crystal  space group  system  method  remark  result  experiment
cobalt(II) oxide (CoO)  No. 160  -  r2SCAN+rVV10//rev-vdW-DF2  not checked against measurements; has imaginary modes; open d shells are described poorly without a U  formation energy from the elements -1.17 eV atom⁻¹  CoO (Fm-3m): formation enthalpy = -237.9 kJ/mol, or -1.233 eV/atom
amorphous In-Ga-Zn-O (In:Ga:Zn = 1:2:1)  -  O atom (bonded to 3 Ga; 2.66 Å from the defect) at an O vacancy (charge 0; the missing O was bonded to 3 Ga; nearest metals Ga at 1.5 Å, Ga at 1.7 Å, Ga at 2.6 Å, Ga at 3.4 Å and Zn at 3.4 Å)  HSE06 on r2SCAN geometries  such values missed their lab check; a learned potential made the glass  ¹⁷O quadrupole coupling C_Q (eQV_zz/h) 6.47 MHz  -
isolated neutral Rb–Rh atom pair  -  different orbitals for different spins, lowest state found  scalar-relativistic r2SCAN  -  ⟨S²⟩(R = 2.2 Å) 0.31  -
OH/H-terminated Si(100)-(2×1) (one of each per dimer, all OH on the same side of the dimer row)  -  Si atom (in a molecule with no bond to the surface; bonded to N and 3 C) of intact adsorbed SiMe3(NMe2), at a coverage of 0.85/nm²  HSE06 ΔSCF on r2SCAN+rVV10 geometries  its lab check passed, but had no case like this  E_B(Si 2p3/2) (adsorbate-free surface E_vac = 0, calibrated to one experimental line) 105.47 eV; E_B(Si 2p3/2) − E_B(substrate Si 2p3/2) 1.79 eV  -
SF4 on an a-Al2O3 surface with an OH density of 7.2 nm⁻²  -  intact molecule, surface coverage 0.90 nm^-2  r2SCAN+rVV10  not checked against measurements; partly dissociated, with a bond stretched by over 18%; one small patch, and a learned potential made the glass; the surface is metastable, as it has a lower form; at best metastable, as a reacted form is lower in r2SCAN+rVV10  adsorption energy (negative if bound) -0.94 eV  -
gas-phase reaction Al(CH3CH(CH2)CH3)2I → Al(CH3CH(CH2)CH3)(CH3CHCH2)I + CH3  -  -  ωB97M-V//PBE0-D3(BJ)  not checked against measurements  heat of reaction, ΔH, at 298 K 325.0 kJ/mol  -
Os2Al3-type Ru2Al3(110)–F–Os2Al3-type Ru2Al3(110) junction with 8 F atoms per nm²  -  bottom layer named first, in-plane close-packed directions parallel  r2SCAN + Landauer transport  this method missed its lab check on sharp joins of pure metals; an idealized interface; a lower structure may exist  Sharvin-corrected specific resistance 5.22 fΩ m²; 1 − T̄ (T̄ = mean electron transmission probability) 72.8 %; conductance per area from the Landauer formula 0.1396 ×10¹⁵ S/m²  -
intermediate in the gas-phase ligand-exchange reaction ScBr3 + AlCl3 → ScBr2Cl + AlBrCl2  -  singlet state, after bond formation but before bond cleavage  ωB97X-D3(BJ)  -  Al–Br distance (bond formed in the reaction) 2.40 angstrom; Al-Br Mayer bond order (bond formed by the reaction) 0.70  -
fluorinated w-ZnO(10-10) (11.9 F/nm²)  -  reaction Zn(PEt3)* + 2 F* → Zn vacancy + ZnF2(PEt3)(g) at a top Zn atom (originally bonded to 4 F and 1 O), 1.34 nm² slab cell  ωB97M-V//r2SCAN+rVV10  not checked against measurements; a state may be metastable; the surface is metastable, as it has a lower form  ΔE_des of the etch product 3.22 eV  -
an O vacancy with added F near the interface of amorphous Al2O3 on amorphous InGaZn4O7  -  5.2 Å into the amorphous Al2O3 from interface 1  r²SCAN  one site in one model; a nearby site is lower; a lower state of another sort isn't counted; includes a wider rearrangement of the stack; a lower structure may be missing; not checked against measurements  binding energy of F relative to interstitial F at 3.7 Å into the amorphous Al2O3, positive for bound, E_F at the a-InGaZn4O7 VBM 1.46 eV; binding energy versus interstitial F 3.7 Å into amorphous Al2O3, positive if bound, E_F at the center of the a-InGaZn4O7 band gap 1.46 eV; F binding energy relative to interstitial F 3.7 Å into a-Al2O3, positive if bound, E_F at the CBM of a-InGaZn4O7 1.46 eV  -
organosilicate glass (SiCOH) with 25% of the bridging O atoms replaced by CH2 (Si32C16O48H32 supercell)  -  one HF molecule, site of lowest insertion energy in one supercell, nearest atom of the unperturbed glass 2.44 Å from its center, tightest contact H–O 1.61 Å  rev-vdW-DF2 on r2SCAN+rVV10 geometries  not checked against measurements; the glass is a bond-switching model  solution energy (relative to the free gas, negative if bound) -0.59 eV  -
isolated neutral Nb–Cd atom pair  -  lowest electronic state found, relative to the separated-atom limit  scalar-relativistic PBE0  not checked against measurements  V(r = 1.3 Å) 62.20 eV; V(r = 1.4 Å) 42.09 eV; V(r = 1.5 Å) 28.63 eV; V(r = 1.6 Å) 19.54 eV; V(r = 1.8 Å) 9.040 eV; V(r = 2 Å) 3.955 eV  -